First-principles data

Within MACE-MPA-0 (machine-learned potential), TiS2 (space group P42/mnm) is found to have a volume per atom of 19.6 Å³/atom. When TiS2 (C2/m) is measured, the volume is 39.12 Å³/atom (diffraction).
RbLiCrO4 (space group P31c) was studied in RS-DDH, where its calculated lowest direct band-gap energy E_dir equals 6.239 eV.
BaMn2PSb (space group I4mm) (constrained to the BaMn2PAs lattice) was studied in DFT (PBEsol), where its mean distance to the closest neighbouring atom equals 2.466 Å and its average nearest-neighbor distance at the 4-coordinate Sb site equals 2.505 Å.
Within vdW-DF2, Ba2Sr4N3H3 (space group C2/m) (under biaxial strain of +0.5% in the (010) plane) (remark: doubtful) is found to have a directional harmonic mean hole mass ⟨1/mh*⟩⁻¹ of 3.295 m0.
Within PBEsol+DMFT, the Nb-Co compound NbCo2 (space group P63/mmc) (under biaxial strain of -4.5% in the (10-10) plane) is found to have a maximum PM-phase persistent d-shell moment of 0.356 μB, a largest instantaneous d-shell moment m_inst of 1.741 μB and a quasi-particle mass in units of the bare band mass of 1.421.
Within MACE-MPA-0 (machine-learned potential), the Ru-Ga compound RuGa2 (space group P4/mmm) is found to have an enthalpy of formation of -0.25 eV per atom. Measurements on RuGa2 (Fddd) find a formation enthalpy of -123 kJ/mol, or -0.4249 eV/atom (powder, high-temperature direct synthesis calorimetry).
Si2H7NS (space group Cc) (under biaxial strain of +1.5% in the (001) plane) was studied in DD-r2SCANH, where its calculated lowest direct band-gap energy E_dir equals 5.302 eV.
zirconium titanium tin selenide (ZrTi2SnSe8) (space group P2) was studied in r2SCAN+D3(BJ), where its electronic DOS in a window of about ±0.4 eV centered on the Fermi energy equals 0.195 states/eV per atom.